Simulation summary

[rSCAN] WSSe, P at the Se position in a sheet, 1 in 12: theoretical maximum gap around the Fermi energy = 1.869 eV, theoretical highest occupied to lowest unoccupied eigenvalue gap = 0.000 eV
[HSE06@PBE] ordered CdSe0.5Te0.5 [R3m, rhombohedral]: theoretical maximum gap around the Fermi energy = 1.022 eV, theoretical highest occupied to lowest unoccupied eigenvalue gap = 1.022 eV
[mBJ] SrCaOsH6 [F-43m, cubic]: theoretical maximum gap around the Fermi energy = 3.169 eV, theoretical highest occupied to lowest unoccupied eigenvalue gap = 3.169 eV
[LDA] cubic Rb2KGaF6, Tl at the K position, 1 in 4: theoretical maximum gap around the Fermi energy = 4.484 eV, theoretical highest occupied to lowest unoccupied eigenvalue gap = 4.484 eV
[HSE06] Li3VO4 [Pmn21], neutral Li-on-V antisite, 32-atom cell: theoretical maximum gap around the Fermi energy = 3.769 eV, theoretical highest occupied to lowest unoccupied eigenvalue gap = 3.769 eV; vs measured: undoped Li3VO4 (Pmn21): optical gap = 3.87 eV (single crystal, UV-visible transmission edge)
[PBE0@PBE] silicon(IV) oxide (SiO2) [I4/mcm, tetragonal], neutral Si vacancy, 24-atom cell: theoretical maximum gap around the Fermi energy = 4.106 eV, theoretical highest occupied to lowest unoccupied eigenvalue gap = 1.821 eV, net spin magnetic moment per cell = 4 μB, max. atomic spin moment m_s = 0.539 μB; vs measured: undoped SiO2 (amorphous, fused silica): band gap = 9.0 eV (298 K)
[LDA] tetragonal tungstic oxide [P4/ncc, tetragonal], neutral W self-interstitial, 32-atom cell: theoretical maximum gap around the Fermi energy = 1.494 eV, theoretical highest occupied to lowest unoccupied eigenvalue gap = 0.000 eV; vs measured: undoped WO3 (phase not stated): band gap = 2.6 eV (direct)
[r2SCAN+rVV10] In4GaAlN6 [P3m1, trigonal]: theoretical maximum gap around the Fermi energy = 0.626 eV, theoretical highest occupied to lowest unoccupied eigenvalue gap = 0.626 eV
[vdW-DF-C09] titanium(IV) oxide (TiO2) [P6222, hexagonal]: theoretical maximum gap around the Fermi energy = 3.445 eV, theoretical highest occupied to lowest unoccupied eigenvalue gap = 3.445 eV; vs measured: TiO2 (phase not stated): band gap = 3.2 eV (pure)
[MS2] 4H-carborundum, Ga at the Si position (site 2 of 2), 1 in 16: theoretical maximum gap around the Fermi energy = 2.170 eV, theoretical highest occupied to lowest unoccupied eigenvalue gap = 0.000 eV; vs measured: undoped SiC (4H, P63mc): band gap = 3.2 eV (scanning tunnelling spectroscopy)
[PBEsol] GaAl2Sb3 [Imm2, orthorhombic]: theoretical maximum gap around the Fermi energy = 0.743 eV, theoretical highest occupied to lowest unoccupied eigenvalue gap = 0.743 eV
[r2SCANh] ordered Ti0.5Hf0.5O2 [F-43m, cubic], Er at the Hf position, 1 in 4 (remark: doubtful): theoretical maximum gap around the Fermi energy = 5.156 eV; vs measured: Ti0.5Hf0.5O2 (orthorhombic, Pbcn): optical gap = 3.42 eV (film, annealed, indirect allowed transition, XPS Hf:Ti 0.38:0.62, optical absorption)